At the GGA-PBEsol level, MgMn6Sn3Ge3 in P-6m2 shows a magnetization M of 0.97 μB/atom. At the GGA-PBEsol level, a slab cut parallel to the (100) plane of NiCu (film thickness ~8 Å, {111}-oriented with respect to the parent cubic axes, Pd in place of the outermost Cu) (remark: doubtful) shows a magnetization M of 0.29 μB/atom. At the LDA level, TiVMo$_{2}$S$_{8}$ in P$\bar{1}$, no. 2 shows a magnetization M of 0.00 μB/atom. According to LDA+U, BaSrSbVO$_{6}$ in Pm, no. 6 has a magnetization M of 0.07 μB/atom. According to WC, L10 FeNi has a magnetization M of 1.56 μB/atom. Measurements on Fe0.5Ni0.5 (alloy, Fm-3m) find a saturation moment per atom of 1.65 μB (magnetisation). According to GGA-PBEsol, a (110) film of Co (about 9 Å thick, with Fe for the outermost Co) has a magnetization M of 1.99 μB/atom. According to GGA-PBEsol, the (110) face of MnCoPdNi in Pmm2, no. 25 (slab thickness = 8.5 Å) has a magnetization M of 1.61 μB/atom. At the GGA-PBE level, the (0001) face of ilmenite nickel titanium trioxide (slab thickness = 13.8 Å) shows a magnetization M of 0.40 μB/atom.